Computed values

trigonal Hf2N2Se in P-3m1; DFT (PBEsol); volume 15 Å³/atom
monoclinic scandium(III) selenide (Sc2Se3) in P21/m; DFT (r2SCAN); volume 25 Å³/atom
ScZnAlO4 in R3m; DFT (LDA); volume 10 Å³/atom
Rh2ZnAl in P4/mmm; MS-PBEl; volume 13 Å³/atom
trigonal SrSnWO6 in P312; PET-OMat-S (machine-learned potential); volume 15 Å³/atom
ScCu4In in F-43m, +2.4% uniaxial strain along [001]; DFT (r2SCAN); volume 15 Å³/atom
monoclinic Sr2Ca2Zn2BiAs3 in Cm; BEEF-vdW; volume 28 Å³/atom
tetragonal Sc2CrAuC in P4/mmm, under 4 GPa; r²SCAN+rVV10; volume 15 Å³/atom
IrPt4 in I4/m; PET-OMat-S (machine-learned potential); volume 15 Å³/atom
hexagonal dinickel germanide (Ni2Ge) in P63/mmc; DFT (r2SCAN); volume 12 Å³/atom
Ti2Al in P63/mmc; DFT (LDA); volume 16 Å³/atom
tetragonal Al4NSb3 in I-42m, under uniaxial strain of +3% in the [110] direction; DFT (PBEsol); volume 23 Å³/atom
tetragonal Ba2HgTe2F2 in P-4m2; SevenNet-0 (machine-learned potential); volume 30 Å³/atom
HfO2 in Pca21, -2% uniaxial strain along [010]; DFT (PBEsol); volume 11 Å³/atom [experiment: unstrained HfO2 (P21/c): volume = 11.53 Å³/atom (diffraction)]
Cu2MnSiSe2Te2 in Fmm2; PBEsol+U; volume 24 Å³/atom
rhombohedral InNiF6 in R-3, under uniaxial strain of +3% in the [0001] direction; PET-OMat-S (machine-learned potential); volume 14 Å³/atom